First-principles data

Formula; Space group; Case; Theory; B0 [GPa]; measured
ordered Ga0.75Al0.25P0.75Sb0.25; P3m1, trigonal; -; MACE-MPA-0 (machine-learned potential); 68; -
ordered Ta0.6Nb0.4C; C2/m, monoclinic; -; PET-OMat-S (machine-learned potential); 302; -
MoN2Ti; R-3m, rhombohedral; -; MACE-MPA-0 (machine-learned potential); 278; -
ordered AlAs0.5Sb0.5; Pmn2_1, orthorhombic; same cell size and shape as Ga2AsSb; PET-OMat-S (machine-learned potential); 56; -
As2Ga5NP2; R3m, rhombohedral; -; MACE-MPA-0 (machine-learned potential); 75; -
InP; P-6m2; -; GFN1-xTB (tight binding); 87; InP (F-43m): bulk modulus = 71 GPa (from measured elastic constants)
anatase-type tin dioxide; I4_1/amd, tetragonal; -; PET-OMAD-S (machine-learned potential); 151; SnO2 (P42/mnm): bulk modulus = 203 GPa (polycrystal, 293 K, adiabatic)
PbGeSi14; P-4m2; -; PET-OMat-S (machine-learned potential); 78; -
Hf3N8Si3; R-3m, rhombohedral; -; PET-OMat-S (machine-learned potential); 231; -
Ca2Sb; I4/mmm, tetragonal; same cell size and shape as Ca2Bi; PBE; 28; -
ordered W0.5Mo0.5SSe; P-6m2, hexagonal; -; rev-vdW-DF2; 57; -
AlC2V; P3m1, trigonal; -; PET-OMat-S (machine-learned potential); 170; -